Relaxed structures from a DFT study of Ag on Zr's site in Pb2ZrTiO6 (R3m)

They can include metastable forms and reference structures, such as a clean host or a free molecule. Learned potentials proposed many of the starting structures, and made any amorphous part.

A periodic cell (AgO36Pb12Ti6Zr5, charge -3), relaxed in r2SCAN with forces of up to 0.21 eV/Å left:
60
Lattice="5.7339 -6.621 -4.7477 -2.867 8.2762 -4.7477 5.7339 6.621 4.7477" pbc="T T T"
O 1.683 2.622 -7.659
O 4.209 1.792 -7.605
Ti 2.872 1.602 -6.218
O 5.807 -1.664 -5.266
O 2.997 3.273 -5.306
O 1.392 5.651 -5.308
O 7.126 5.689 -5.269
O 4.324 5.8 -5.308
O 4.165 0.663 -5.195
Pb 2.977 -1.694 -4.8
Pb 5.711 3.313 -4.724
Zr 5.766 -0.002 -3.853
Zr 2.877 4.992 -3.893
Zr 8.566 4.991 -3.863
Ag -0.465 10.142 -3.119
O 4.342 -1.033 -2.852
O 4.426 4.185 -2.852
O 2.734 6.721 -2.859
O 1.61 -0.784 -2.835
O 7.325 -0.813 -2.849
O 5.645 1.727 -2.834
O 1.424 4.022 -2.842
O 7.128 3.955 -2.847
O -1.296 4.289 -2.841
O 1.813 9.251 -2.775
O 8.225 6.595 -2.712
O 4.47 8.926 -2.645
Pb 5.544 -3.308 -2.478
Pb 8.78 1.55 -2.491
Pb 0.04 6.624 -2.497
Pb 5.718 6.649 -2.457
Pb 2.89 1.725 -2.178
Ti 2.811 -1.686 -1.501
Ti 8.586 -1.635 -1.472
Ti 5.811 3.312 -1.475
Ti -0.004 3.354 -1.52
Ti 2.878 8.282 -1.479
O 3.06 -0.087 -0.596
O 1.241 2.328 -0.624
O 4.372 2.533 -0.593
O 9.951 2.609 -0.585
O 1.353 7.539 -0.553
O 6.996 7.624 -0.572
O 8.727 0.013 -0.503
O 5.796 4.967 -0.498
O 4.197 7.257 -0.5
O 7.107 2.433 -0.442
O 3.016 9.874 -0.433
O 4.292 12.535 -0.444
Pb 0.148 0.107 -0.059
Pb 5.345 0.23 -0.058
Pb 2.984 4.959 -0.05
Pb 5.701 9.959 -0.078
Zr 8.578 1.601 0.878
Zr 5.802 6.636 0.877
O 3.236 3.719 1.84
O 5.536 8.454 1.808
O 8.632 3.389 1.886
O 4.282 5.96 1.985
Pb 5.481 3.189 2.203

A periodic cell (AgO78Pb26Ti13Zr12, charge -3), relaxed in r2SCAN:
130
Lattice="11.4679 -3.3105 4.7477 8.6009 1.6552 -9.4954 2.867 8.2762 9.4954" pbc="T T T"
O 10.028 2.417 -7.534
Ti 8.616 1.647 -6.205
O 7.101 0.899 -5.33
O 12.748 0.98 -5.303
O 8.68 3.325 -5.285
O 9.934 0.744 -5.239
O 15.631 0.709 -5.199
Pb 11.479 3.276 -4.771
Zr 11.447 0.005 -3.854
Zr 17.176 -0.019 -3.846
Zr 8.6 4.957 -3.837
O 13.047 -0.783 -2.882
O 18.798 -0.714 -2.859
O 11.437 1.749 -2.854
O 5.594 1.799 -2.9
O 12.89 4.019 -2.872
O 15.739 -0.967 -2.814
O 17.07 1.756 -2.845
O 7.136 4.042 -2.817
O 10.188 4.185 -2.848
Pb 14.306 1.631 -2.419
Pb 11.467 6.739 -2.441
Pb 8.547 1.694 -2.168
Ti 14.339 -1.653 -1.478
Ti 17.205 3.309 -1.467
Ti 5.687 3.358 -1.507
Ti 11.476 3.371 -1.499
O 8.733 -0.094 -0.599
O 14.459 0.011 -0.555
O 6.961 2.377 -0.589
O 10.101 2.545 -0.596
O 4.156 2.624 -0.619
O 17.304 4.968 -0.564
O 10.022 7.417 -0.576
O 12.857 7.526 -0.592
O 2.928 -0.024 -0.514
O 18.594 2.408 -0.543
O 12.884 2.451 -0.53
O 15.726 2.596 -0.546
O 11.503 4.99 -0.499
Pb 5.917 0.112 -0.08
Pb 11.054 0.279 -0.066
Pb 17.171 0.024 -0.033
Pb 8.665 4.935 -0.025
Pb 14.351 4.939 -0.012
Zr 2.874 1.644 0.879
Zr 14.277 1.655 0.897
Zr 17.19 6.633 0.902
Zr 11.505 6.674 0.898
Ag 8.137 1.851 1.664
O 15.936 0.928 1.818
O 4.518 0.953 1.847
O 15.741 5.573 1.829
O 11.334 -1.549 1.938
O 7.057 0.128 1.872
O 2.808 3.432 1.856
O 14.267 3.397 1.925
O 20.006 3.421 1.88
O 8.948 3.719 1.859
O 7.277 5.803 1.898
O 13.051 5.845 1.906
O 18.773 5.838 1.892
O 11.406 8.466 1.864
O 13.011 0.635 2.041
O 10.369 0.968 1.968
O 9.971 5.996 1.962
Pb 11.224 3.21 2.203
Pb 8.654 -1.617 2.287
Pb 14.25 -1.542 2.309
Pb 5.597 3.32 2.299
Pb 17.126 3.334 2.301
Pb 8.672 8.201 2.308
Pb 14.41 8.231 2.304
Ti 5.721 -0.044 3.274
Ti 11.444 0.04 3.267
Ti 14.302 4.948 3.271
Ti 8.599 4.999 3.282
Ti 20.066 4.976 3.272
O 14.493 6.652 4.147
O 12.818 -0.964 4.243
O 9.929 -0.698 4.201
O 5.837 1.646 4.171
O 17.228 1.682 4.199
O 4.269 4.049 4.162
O 10.036 4.139 4.233
O 15.766 4.106 4.18
O 7.165 4.177 4.165
O 18.623 4.209 4.203
O 20.163 6.621 4.216
O 8.645 6.666 4.227
O 11.601 1.655 4.27
O 12.934 4.274 4.316
Pb 11.483 -3.236 4.728
Pb 14.306 1.661 4.709
Pb 11.439 6.604 4.733
Pb 17.179 6.613 4.717
Pb 5.717 6.684 4.728
Pb 8.586 1.631 4.782
Zr 5.74 3.326 5.615
Zr 11.469 3.305 5.633
Zr 17.209 3.313 5.636
Zr 8.59 8.308 5.649
O 9.999 2.338 6.639
O 15.722 2.391 6.647
O 7.309 2.553 6.64
O 5.653 5.074 6.6
O 17.104 5.07 6.633
O 12.899 7.214 6.62
O 4.422 7.486 6.625
O 10.153 7.484 6.641
O 13.037 2.542 6.684
O 11.312 5.048 6.652
O 7.132 7.325 6.661
Pb 14.342 4.984 7.047
Pb 11.477 -0.052 7.079
Pb 8.566 4.952 7.071
Ti 14.309 1.69 8.013
Ti 11.45 6.569 7.997
Ti 5.756 6.655 8.012
O 12.866 0.891 8.941
O 7.1 5.675 8.931
O 12.84 5.653 8.934
O 15.73 5.827 8.916
O 14.434 3.285 8.981
O 18.552 5.719 8.973
O 9.957 5.893 8.982
Pb 11.488 3.311 9.493
Zr 14.339 5.042 10.376
O 12.889 4.006 11.367
O 8.233 6.565 11.539

A periodic cell (AgO36Pb12Ti6Zr5, charge -3), relaxed in r2SCAN with forces of up to 0.22 eV/Å left:
60
Lattice="5.7339 -6.621 -4.7477 -2.867 8.2762 -4.7477 5.7339 6.621 4.7477" pbc="T T T"
O 3.774 2.619 -7.62
Ti 2.864 1.636 -6.222
O 5.848 -1.644 -5.314
O 4.242 0.808 -5.291
O 1.327 5.676 -5.283
O 7.097 5.673 -5.296
O 4.245 5.873 -5.284
O 2.799 3.301 -5.247
Pb 0.133 3.323 -4.822
Pb 5.838 3.299 -4.778
Zr 5.726 -0.035 -3.931
Zr 2.934 4.986 -3.911
Zr 8.642 4.979 -3.89
Ag 0.043 9.392 -3.087
O 4.25 -0.961 -2.906
O 5.743 1.748 -2.909
O 7.175 3.996 -2.879
O 1.352 4.147 -2.889
O 4.442 4.181 -2.85
O 2.625 6.726 -2.883
O 8.567 6.725 -2.873
O 2.052 9.356 -2.9
O 7.272 -0.662 -2.801
O 4.412 8.807 -2.838
O 7.091 8.941 -2.837
Pb 5.957 -3.409 -2.561
Pb 8.391 1.527 -2.525
Pb 0.174 6.43 -2.525
Pb 5.785 6.833 -2.518
Pb 2.838 1.565 -2.231
Ti 2.884 -1.716 -1.522
Ti 8.601 -1.673 -1.53
Ti -0.072 3.264 -1.533
Ti 5.744 3.369 -1.532
Ti 2.915 8.289 -1.504
O 1.389 2.526 -0.652
O 3.004 -0.089 -0.631
O 8.733 0.013 -0.59
O 7.122 2.342 -0.595
O 4.34 2.569 -0.641
O 4.295 7.35 -0.581
O 7.107 7.46 -0.56
O 1.384 7.596 -0.573
O 4.254 12.455 -0.574
O 10.075 2.513 -0.461
O 5.893 4.905 -0.48
O 2.979 9.898 -0.492
Pb 5.529 0.155 -0.115
Pb 2.811 4.448 -0.107
Pb 0.028 0.091 -0.031
Pb 8.528 5.013 -0.024
Zr 8.568 1.635 0.829
Zr 5.663 6.609 0.858
O 8.425 3.391 1.83
O 2.601 3.531 1.926
O 4.288 5.631 1.935
O 7.279 5.835 1.852
O 5.677 8.385 1.872
O 4.439 10.812 1.902
Pb 5.682 3.342 2.244

A periodic cell (AgO36Pb12Ti6Zr5, charge -3), relaxed in r2SCAN with forces of up to 0.26 eV/Å left:
60
Lattice="5.7339 -6.621 -4.7477 -2.867 8.2762 -4.7477 5.7339 6.621 4.7477" pbc="T T T"
O 4.131 2.426 -7.581
Ti 2.831 1.627 -6.241
O 4.407 0.885 -5.334
O 2.92 3.306 -5.281
O 7.107 5.739 -5.291
O 4.256 5.856 -5.281
O 5.825 -1.715 -5.182
O 1.403 5.839 -5.186
Pb 5.773 3.35 -4.832
Pb 2.947 8.203 -4.768
Zr 5.662 -0.015 -3.904
Zr 2.854 4.925 -3.898
Zr 8.628 5.025 -3.908
O 5.873 1.803 -2.969
O 4.507 4.138 -2.974
O 7.159 4.103 -2.905
O 4.177 9.17 -2.884
O 8.224 -2.931 -2.848
O 4.159 -0.857 -2.842
O 7.208 -0.632 -2.769
O 1.429 4.051 -2.796
O 3.196 6.617 -2.815
O 8.677 6.68 -2.793
O 1.587 8.565 -2.79
O 7.18 9.031 -2.705
Pb -0.117 6.979 -2.619
Pb 6.022 -3.526 -2.545
Pb 8.406 1.549 -2.516
Pb 5.634 6.52 -2.498
Pb 2.805 1.686 -2.266
Ti 5.773 3.317 -1.569
Ti 2.946 -1.709 -1.53
Ti 8.625 -1.65 -1.494
Ti -0.061 3.362 -1.513
Ti 2.878 8.223 -1.475
O 4.375 2.496 -0.782
O 2.683 -0.117 -0.62
O 1.319 2.418 -0.62
O 7.196 2.53 -0.567
O 5.794 4.983 -0.599
O 4.465 7.498 -0.591
O 4.312 12.297 -0.605
O 8.494 0.022 -0.504
O 10.06 2.498 -0.504
O 2.882 9.876 -0.54
O 1.599 7.302 -0.446
O 7.293 7.375 -0.432
Pb 0.384 0.257 -0.124
Pb 2.685 4.928 -0.06
Pb 8.453 4.959 -0.087
Pb 5.685 9.864 -0.018
Zr 8.694 1.608 0.85
Zr 5.687 6.598 0.881
Ag 3.335 1.894 1.132
O 8.503 3.383 1.858
O 7.158 5.611 1.853
O 4.158 5.774 1.894
O 5.745 8.352 1.868
O 4.422 10.711 1.856
Pb 5.987 3.258 2.248

A periodic cell (AgO78Pb26Ti13Zr12, charge -1), relaxed in r2SCAN:
130
Lattice="11.4679 -3.3105 4.7477 8.6009 1.6552 -9.4954 2.867 8.2762 9.4954" pbc="T T T"
O 9.922 2.459 -7.6
Ti 8.641 1.644 -6.242
O 12.846 0.731 -5.346
O 7.154 0.801 -5.334
O 9.994 0.823 -5.264
O 8.547 3.312 -5.338
O 15.679 0.737 -5.229
Pb 11.546 3.311 -4.817
Zr 11.499 0.002 -3.88
Zr 17.214 0.006 -3.896
Zr 8.62 4.953 -3.87
O 11.66 1.769 -2.951
O 12.994 -0.933 -2.878
O 18.693 -0.92 -2.881
O 5.729 1.747 -2.857
O 17.23 1.755 -2.865
O 10.122 4.033 -2.907
O 7.075 4.089 -2.876
O 12.802 4.197 -2.937
O 15.708 -0.892 -2.848
Pb 8.669 1.722 -2.391
Pb 14.389 1.653 -2.444
Pb 11.43 6.69 -2.448
Ti 11.564 3.367 -1.56
Ti 14.338 -1.65 -1.485
Ti 5.705 3.337 -1.509
Ti 17.212 3.286 -1.505
O 10.254 2.389 -0.756
O 2.839 0.008 -0.568
O 8.578 -0.002 -0.553
O 14.341 0.011 -0.575
O 4.315 2.442 -0.566
O 18.686 2.515 -0.586
O 7.219 2.566 -0.555
O 13.032 2.567 -0.605
O 11.465 4.991 -0.576
O 17.198 4.965 -0.597
O 10.083 7.489 -0.575
O 12.909 7.457 -0.568
O 15.84 2.437 -0.53
Pb 11.29 0.146 -0.084
Pb 5.776 -0.021 0.048
Pb 17.214 0.014 -0.042
Pb 8.59 4.896 -0.04
Pb 14.335 4.914 -0.017
Pb 11.461 9.856 -0.021
Ag 8.529 1.69 0.762
Zr 2.87 1.642 0.894
Zr 14.305 1.631 0.888
Zr 11.469 6.593 0.889
Zr 17.224 6.582 0.878
O 9.982 0.803 1.794
O 8.811 3.403 1.79
O 11.387 -1.502 1.904
O 4.329 0.745 1.914
O 15.83 0.738 1.896
O 12.711 0.846 1.863
O 2.919 3.41 1.865
O 14.403 3.382 1.879
O 20.151 3.386 1.868
O 7.205 5.606 1.86
O 12.983 5.701 1.875
O 15.685 5.715 1.865
O 18.702 5.658 1.884
O 9.906 5.785 1.884
O 11.467 8.368 1.871
O 6.982 0.515 1.99
Pb 8.6 -1.337 2.229
Pb 11.233 3.194 2.22
Pb 14.492 -1.781 2.289
Pb 5.73 3.362 2.301
Pb 17.177 3.367 2.312
Pb 14.478 8.21 2.279
Pb 8.629 8.407 2.283
Ti 5.733 0.011 3.286
Ti 11.534 -0.026 3.269
Ti 14.302 4.93 3.251
Ti 8.596 5.02 3.263
Ti 20.08 4.996 3.259
O 7.213 4.042 4.137
O 4.364 4.194 4.128
O 9.972 -0.757 4.157
O 12.877 -0.783 4.224
O 5.646 1.636 4.231
O 17.153 1.646 4.179
O 11.372 1.672 4.151
O 12.945 4.108 4.224
O 15.794 4.136 4.172
O 18.666 4.091 4.177
O 10.046 4.174 4.172
O 8.53 6.603 4.205
O 14.289 6.591 4.176
O 20.065 6.574 4.236
Pb 8.672 1.675 4.687
Pb 14.371 1.691 4.721
Pb 11.537 6.647 4.708
Pb 5.684 6.705 4.712
Pb 17.243 6.673 4.703
Zr 5.778 3.345 5.611
Zr 11.483 3.32 5.6
Zr 17.226 3.339 5.618
Zr 8.636 8.28 5.623
O 12.969 2.396 6.618
O 9.929 2.467 6.591
O 15.672 2.464 6.595
O 5.805 5.113 6.599
O 11.501 5.065 6.639
O 4.349 7.406 6.62
O 10.12 7.369 6.626
O 12.821 7.42 6.643
O 7.036 7.521 6.628
O 7.23 2.419 6.652
O 17.26 5.043 6.658
Pb 11.489 -0.015 7.064
Pb 8.605 4.92 7.065
Pb 14.338 5.01 7.071
Ti 14.337 1.677 7.99
Ti 5.74 6.603 8.003
Ti 11.45 6.616 7.983
O 12.937 0.796 8.914
O 14.313 3.315 8.929
O 7.179 5.8 8.905
O 10.035 5.792 8.943
O 12.913 5.815 8.92
O 15.791 5.752 8.938
O 18.645 5.823 8.95
Pb 11.504 3.281 9.481
Zr 14.306 5.033 10.392
O 12.82 4.081 11.366
O 8.438 6.629 11.392

A periodic cell (AgO36Pb12Ti6Zr5, charge -1), relaxed in r2SCAN with forces of up to 0.22 eV/Å left:
60
Lattice="5.7339 -6.621 -4.7477 -2.867 8.2762 -4.7477 5.7339 6.621 4.7477" pbc="T T T"
O 4.183 1.887 -7.744
Ti 2.844 1.598 -6.197
O 5.656 -1.719 -5.27
O 4.257 0.747 -5.263
O 2.889 3.241 -5.32
O 1.428 5.671 -5.309
O 4.36 5.678 -5.311
O 7.167 5.787 -5.309
Pb 2.958 -1.722 -4.803
Pb 0.088 3.28 -4.724
Pb 5.712 3.286 -4.735
Zr 5.767 -0.02 -3.868
Zr 8.625 4.906 -3.916
Zr 2.881 4.987 -3.877
Ag -0.434 10.096 -3.367
O 4.309 -1.028 -2.859
O 7.24 -1.007 -2.868
O 5.763 1.719 -2.861
O 7.015 4.12 -2.902
O 2.725 6.74 -2.855
O 7.223 9.01 -2.867
O 1.373 4.017 -2.837
O 4.344 4.07 -2.845
O 8.361 6.589 -2.789
O 1.289 9.12 -2.77
O 4.074 9.093 -2.812
Pb 5.477 -3.209 -2.489
Pb 8.761 1.623 -2.456
Pb 5.923 6.477 -2.482
Pb 0.054 6.75 -2.506
Pb 2.856 1.701 -2.17
Ti 2.785 -1.721 -1.503
Ti 8.554 -1.649 -1.486
Ti 5.797 3.277 -1.5
Ti -0.01 3.306 -1.449
Ti 2.915 8.201 -1.436
O 2.975 -0.13 -0.623
O 4.436 2.434 -0.586
O 5.714 4.963 -0.553
O 8.612 -0.037 -0.535
O 10.034 2.421 -0.533
O 7.227 2.516 -0.55
O 1.421 7.376 -0.54
O 4.261 7.442 -0.478
O 7.118 7.444 -0.523
O 2.77 9.874 -0.518
O 1.386 2.489 -0.404
O 4.335 12.38 -0.445
Pb 5.298 0.163 -0.053
Pb 2.945 4.916 -0.088
Zr 8.51 1.556 0.898
Zr 5.789 6.558 0.904
O 3.26 3.568 1.734
O 8.714 3.327 1.872
O 7.28 5.654 1.903
O 4.194 5.852 1.913
O 5.736 8.314 1.942
O 4.329 10.591 1.915
Pb 5.514 3.115 2.212
Pb 5.663 6.553 4.674

A periodic cell (AgO78Pb26Ti13Zr12, charge +1), relaxed in r2SCAN:
130
Lattice="11.4679 -3.3105 4.7477 8.6009 1.6552 -9.4954 2.867 8.2762 9.4954" pbc="T T T"
O 10.02 2.401 -7.61
Ti 8.647 1.675 -6.263
O 10.025 0.758 -5.32
O 15.787 0.826 -5.342
O 7.163 0.883 -5.346
O 12.915 0.905 -5.258
O 8.709 3.304 -5.319
Pb 11.429 3.328 -4.801
Zr 11.509 -0.017 -3.863
Zr 17.259 0.041 -3.929
Zr 8.602 4.979 -3.87
O 15.784 -0.947 -2.898
O 18.755 -0.874 -2.894
O 13.069 -0.817 -2.858
O 11.373 1.746 -2.867
O 5.633 1.775 -2.894
O 17.108 1.757 -2.861
O 7.147 4.005 -2.857
O 12.89 4.007 -2.856
O 10.187 4.153 -2.898
Pb 8.664 1.662 -2.517
Pb 11.42 6.721 -2.468
Pb 14.452 1.651 -2.446
Ti 11.562 3.349 -1.56
Ti 14.345 -1.643 -1.497
Ti 17.234 3.321 -1.518
Ti 5.712 3.366 -1.547
O 2.906 0.009 -0.568
O 8.801 0.05 -0.627
O 14.465 0.012 -0.562
O 7.128 2.334 -0.599
O 12.85 2.414 -0.552
O 18.624 2.435 -0.568
O 4.289 2.516 -0.589
O 9.927 2.627 -0.629
O 15.744 2.559 -0.565
O 11.54 4.96 -0.571
O 10.054 7.434 -0.571
O 12.905 7.492 -0.577
Pb 11.428 0.041 -0.107
Pb 17.201 0.027 -0.068
Pb 5.855 0.056 -0.098
Pb 8.629 4.881 -0.105
Pb 14.398 4.985 -0.031
Ag 8.632 1.661 0.632
Zr 2.946 1.634 0.895
Zr 14.325 1.673 0.884
Zr 11.446 6.577 0.858
O 7.302 0.69 1.726
O 10.148 0.978 1.702
O 8.504 3.303 1.727
O 5.792 -1.504 1.894
O 11.399 -1.497 1.868
O 12.811 0.774 1.884
O 4.538 0.866 1.872
O 15.902 0.862 1.899
O 2.821 3.411 1.87
O 14.301 3.437 1.872
O 20.065 3.402 1.879
O 9.981 5.636 1.875
O 7.3 5.706 1.893
O 15.78 5.703 1.864
O 18.765 5.757 1.863
O 13.078 5.88 1.873
O 11.51 8.356 1.855
Pb 8.59 -1.428 2.224
Pb 5.962 3.23 2.236
Pb 11.283 3.167 2.212
Pb 8.612 8.502 2.248
Pb 14.489 -1.769 2.274
Pb 17.209 3.447 2.292
Pb 14.199 8.131 2.256
Ti 20.088 5.015 3.246
Ti 11.589 -0.053 3.276
Ti 5.672 -0.034 3.284
Ti 14.326 4.933 3.259
Ti 8.627 5.069 3.28
O 10.017 -0.726 4.137
O 11.52 1.663 4.146
O 10.008 4.059 4.139
O 12.889 -0.859 4.237
O 17.291 1.631 4.203
O 5.874 1.662 4.155
O 4.289 4.107 4.206
O 7.199 4.138 4.155
O 15.779 4.094 4.172
O 12.916 4.229 4.234
O 18.622 4.206 4.181
O 8.673 6.599 4.244
O 14.418 6.636 4.169
O 20.131 6.614 4.193
Pb 8.592 1.682 4.643
Pb 14.368 1.66 4.728
Pb 11.536 6.638 4.69
Pb 17.256 6.584 4.707
Pb 5.711 6.661 4.715
Zr 5.759 3.323 5.588
Zr 11.471 3.296 5.579
Zr 17.263 3.292 5.628
Zr 8.647 8.293 5.613
O 9.994 2.377 6.621
O 15.703 2.436 6.614
O 7.31 2.524 6.625
O 13.002 2.475 6.614
O 5.772 5.084 6.602
O 11.393 5.07 6.63
O 17.178 5.055 6.621
O 12.871 7.329 6.604
O 4.398 7.431 6.616
O 7.089 7.462 6.621
O 10.191 7.501 6.632
Pb 11.573 0.057 7.045
Pb 8.564 4.895 7.042
Pb 14.402 4.872 7.034
Ti 11.492 6.549 7.931
Ti 14.396 1.641 7.995
Ti 5.755 6.608 7.995
O 12.899 0.863 8.912
O 8.691 3.338 8.913
O 14.41 3.316 8.921
O 12.904 5.746 8.91
O 7.167 5.758 8.927
O 15.801 5.819 8.942
O 18.662 5.769 8.895
O 10.05 5.887 8.939
Pb 11.501 3.303 9.455
Pb 2.934 8.227 9.453
Zr 8.649 5.018 10.373
Zr 14.336 5.013 10.372
O 12.89 4.01 11.366

A periodic cell (AgO78Pb26Ti13Zr12, charge +1), relaxed in r2SCAN:
130
Lattice="11.4679 -3.3105 4.7477 8.6009 1.6552 -9.4954 2.867 8.2762 9.4954" pbc="T T T"
O 9.938 2.455 -7.607
Ti 8.587 1.641 -6.232
O 7.161 0.833 -5.302
O 10.041 0.818 -5.301
O 15.788 0.898 -5.312
O 8.587 3.298 -5.325
O 12.924 0.798 -5.247
Pb 11.426 3.31 -4.765
Zr 17.23 0.034 -3.916
Zr 8.593 4.959 -3.899
Zr 11.471 -0.024 -3.843
O 12.977 -0.984 -2.872
O 15.694 -0.879 -2.885
O 18.691 -0.932 -2.87
O 5.691 1.733 -2.865
O 10.071 4.048 -2.851
O 7.066 4.079 -2.855
O 12.792 4.067 -2.854
O 11.416 1.712 -2.814
O 17.158 1.743 -2.842
Pb 11.537 6.814 -2.483
Pb 8.63 1.648 -2.379
Pb 14.435 1.706 -2.444
Ti 14.302 -1.634 -1.481
Ti 17.208 3.304 -1.494
Ti 5.723 3.379 -1.516
Ti 11.536 3.36 -1.536
O 8.61 -0.136 -0.646
O 2.814 0.001 -0.557
O 14.326 -0.009 -0.555
O 4.324 2.429 -0.559
O 7.153 2.427 -0.587
O 18.62 2.477 -0.562
O 11.419 4.984 -0.572
O 10.011 7.442 -0.557
O 12.871 7.485 -0.567
O 12.868 2.48 -0.542
O 15.746 2.469 -0.543
O 9.993 2.557 -0.522
O 17.151 4.949 -0.543
Pb 8.8 5.118 -0.424
Pb 5.934 0.184 -0.068
Pb 17.197 -0.037 -0.039
Pb 11.304 0.221 -0.042
Pb 14.426 4.991 -0.04
Ag 8.581 1.882 0.789
Zr 2.89 1.594 0.88
Zr 14.34 1.65 0.885
Zr 11.432 6.583 0.892
O 7.766 4.272 1.646
O 7.175 0.94 1.846
O 5.843 -1.484 1.899
O 11.366 -1.455 1.859
O 15.812 0.737 1.92
O 4.442 0.813 1.917
O 12.73 0.861 1.871
O 9.99 0.956 1.855
O 2.854 3.385 1.861
O 14.286 3.419 1.878
O 20.027 3.36 1.896
O 7.22 5.636 1.922
O 9.943 5.69 1.891
O 15.721 5.736 1.879
O 18.668 5.664 1.881
O 13.029 5.812 1.864
O 11.551 8.365 1.88
Pb 8.592 -1.153 2.166
Pb 17.342 3.487 2.2
Pb 14.526 -1.731 2.281
Pb 5.601 3.157 2.281
Pb 11.559 3.197 2.26
Pb 14.168 8.17 2.285
Pb 8.516 8.465 2.257
Ti 14.32 4.955 3.236
Ti 20.074 5.059 3.237
Ti 5.649 -0.037 3.307
Ti 11.552 -0.043 3.283
Ti 8.636 5.019 3.339
O 9.994 4.009 4.098
O 10.033 -0.768 4.18
O 12.911 -0.818 4.209
O 5.7 1.64 4.219
O 11.526 1.646 4.175
O 17.193 1.618 4.23
O 4.265 4.125 4.211
O 18.636 4.092 4.166
O 12.886 4.15 4.166
O 15.764 4.165 4.202
O 8.564 6.626 4.218
O 14.298 6.625 4.159
O 20.015 6.584 4.248
O 7.221 4.087 4.257
Pb 14.304 1.596 4.736
Pb 8.529 1.678 4.686
Pb 11.519 6.593 4.697
Pb 17.256 6.622 4.724
Pb 5.658 6.687 4.715
Zr 17.111 3.322 5.53
Zr 5.741 3.345 5.609
Zr 11.45 3.256 5.596
Zr 8.619 8.251 5.619
O 11.409 5.024 6.544
O 12.948 2.406 6.642
O 9.89 2.46 6.626
O 15.643 2.458 6.635
O 17.331 4.981 6.648
O 5.698 5.081 6.645
O 12.825 7.304 6.59
O 4.299 7.385 6.625
O 10.091 7.352 6.626
O 7.004 7.487 6.627
O 7.181 2.389 6.662
Pb 11.532 -0.022 7.051
Pb 8.65 4.894 7.068
Pb 14.319 4.941 7.058
Ti 14.339 1.67 8.014
Ti 5.757 6.614 8.011
Ti 11.46 6.564 7.953
O 12.891 0.782 8.917
O 10.038 5.686 8.916
O 12.892 5.682 8.888
O 15.792 5.723 8.943
O 18.655 5.84 8.924
O 14.319 3.282 8.969
O 7.142 5.782 8.953
Pb 11.49 3.341 9.448
Pb 2.91 8.22 9.468
Zr 8.621 5.057 10.39
Zr 14.297 5.061 10.381
O 12.811 4.056 11.38

A periodic cell (AgO36Pb12Ti6Zr5, charge +1), relaxed in r2SCAN with forces of up to 0.13 eV/Å left:
60
Lattice="5.7339 -6.621 -4.7477 -2.867 8.2762 -4.7477 5.7339 6.621 4.7477" pbc="T T T"
O 4.289 2.272 -7.654
Ti 2.875 1.643 -6.207
O 4.229 0.723 -5.251
O 7.075 5.639 -5.306
O 1.386 5.674 -5.251
O 4.325 5.693 -5.304
O 5.729 -1.769 -5.202
O 2.827 3.222 -5.23
Pb 5.846 3.492 -5.036
Pb 0.222 3.371 -4.924
Pb 3.067 -1.598 -4.829
Zr 5.823 0.046 -3.89
Zr 2.917 5.037 -3.886
Zr 8.694 5.001 -3.947
O 7.078 4.057 -2.855
O 1.389 9.179 -2.926
O 4.289 -0.974 -2.841
O 7.226 -0.976 -2.792
O 1.37 3.984 -2.839
O 4.311 4.022 -2.806
O 8.448 6.657 -2.814
O 2.749 6.759 -2.836
O 7.202 9.027 -2.816
O 4.152 9.084 -2.814
O 5.611 1.673 -2.721
Pb 5.876 -3.168 -2.582
Pb 3.025 1.812 -2.563
Pb 8.881 1.774 -2.567
Pb 0.119 6.918 -2.598
Pb 5.977 6.699 -2.521
Ti 0.02 3.373 -1.557
Ti 5.875 3.361 -1.623
Ti 2.899 -1.682 -1.544
Ti 8.617 -1.562 -1.476
Ti 2.985 8.211 -1.45
O 1.322 2.251 -0.554
O 1.379 7.504 -0.566
O 8.634 -0.07 -0.474
O 7.052 2.442 -0.478
O 4.119 2.507 -0.499
O 9.983 2.451 -0.539
O 5.673 4.937 -0.544
O 4.249 7.428 -0.454
O 7.135 7.442 -0.532
O 2.8 9.91 -0.544
O 4.312 12.409 -0.516
O 3.003 -0.075 -0.444
Pb 0.04 0.153 -0.128
Pb 5.63 0.204 -0.135
Pb 3.045 4.815 -0.112
Ag 2.788 1.614 0.71
Zr 8.595 1.685 0.872
Zr 5.803 6.547 0.904
O 2.643 3.276 1.744
O 8.533 3.383 1.948
O 4.219 5.612 1.907
O 5.574 8.271 1.95
O 7.295 5.766 1.965
O 4.327 10.646 1.96
Pb 5.723 3.166 2.219

A periodic cell (AgO36Pb12Ti6Zr5, charge +3), relaxed in r2SCAN with forces of up to 0.16 eV/Å left:
60
Lattice="5.7339 -6.621 -4.7477 -2.867 8.2762 -4.7477 5.7339 6.621 4.7477" pbc="T T T"
O 4.052 2.76 -7.732
O 3.026 0.114 -7.589
Ti 2.832 1.618 -6.219
O 4.41 5.486 -5.381
O 5.555 -1.68 -5.302
O 4.372 1.023 -5.319
O 2.614 3.329 -5.306
O 7.158 5.933 -5.244
O 1.665 6.403 -5.203
Pb 5.788 3.25 -4.951
Pb 2.904 -1.578 -4.845
Pb 0.061 3.262 -4.823
Pb 2.832 8.261 -4.613
Zr 5.766 -0.017 -3.889
Zr 2.934 4.906 -3.89
Zr 8.648 5.02 -3.94
O 1.269 8.7 -3.015
O 7.176 -1.133 -2.912
O 4.126 -0.651 -2.883
O 6.005 1.754 -2.881
O 1.251 4.289 -2.898
O 3.147 6.791 -2.925
O 3.991 9.289 -2.921
O 0.193 1.73 -2.839
O 4.287 3.929 -2.778
O 7.028 4.28 -2.808
O 7.078 8.864 -2.842
O 3.099 -3.219 -2.726
Pb 5.866 -3.365 -2.619
Pb 0 6.626 -2.562
Pb 2.877 1.596 -2.514
Pb 8.596 1.702 -2.484
Pb 5.807 6.649 -2.506
Ti -0.057 3.338 -1.554
Ti 5.883 3.385 -1.605
Ti 2.873 -1.663 -1.532
Ti 8.527 -1.651 -1.468
Ti 2.935 8.246 -1.415
O 2.443 0.08 -0.622
O 7.321 2.669 -0.565
O 1.628 2.762 -0.555
O 1.525 7.339 -0.591
O 2.663 9.929 -0.572
O 7.974 -0.087 -0.475
O 4.603 1.841 -0.54
O 10.154 2.293 -0.507
O 5.558 4.854 -0.454
O 7.265 7.277 -0.524
O 4.396 7.602 -0.511
O 4.531 12.299 -0.421
Pb 0.035 0.081 -0.126
Pb 2.847 4.867 -0.132
Ag 2.867 1.598 0.685
Zr 8.594 1.739 0.903
Zr 5.694 6.563 0.938
O 3.237 3.304 1.736
O 7.192 5.608 1.948
O 4.241 10.513 1.937
O 4.12 5.858 2.009
Pb 5.6 3.304 2.171
